crystal  space group  expt.  functional  volume [Å³ per atom]
hafnium niobium carbide HfNb2C2  #71  -  r2SCAN meta-GGA  13.9
ordered W0.75Mo0.25Al2  #21  -  r2SCAN meta-GGA  15.2
VNiPd intermetallic  #59  -  r2SCAN meta-GGA  12.8
lanthanum platinum bismuth antimonide La5Pt2Bi3Sb2  #164  -  r2SCAN+D4  30.7
defect zinc-blende Si3P4  -  -  LAK  19.3
cesium lithium oxide CsLiO  #64  -  optB86b-vdW  19.6
magnesium cadmium telluride Mg2CdTe3  #58  -  r2SCAN+rVV10  33.9
BaBeHF3  Pnma  -  r2SCAN meta-GGA  13.6
Ca1 P2 Si1  #122  -  r2SCAN meta-GGA  21.6
copper vanadium fluoride CuVF6  #2  -  r2SCAN meta-GGA  12.1
orthorhombic perovskite calcium zirconium trioxide  -  volume 12.87 Å³/atom (diffraction)  r2SCAN meta-GGA  12.9
w-boron nitride  #186  BN (F-43m): volume 5.91 Å³/atom (diffraction)  HSEsol  5.8
Ba2 Cu2 F1 Mg1 O5 Sc1 Se1 Sr2 Te1  #51  -  HSE06+D3  16.5
CsMgSiTe3  P21/c  -  r2SCAN+rVV10  37.0
Ba7CaCu4Ir4O24  P2  -  r2SCAN+U  13.2
AgAu3V4O16  P-1  -  r2SCAN meta-GGA  15.4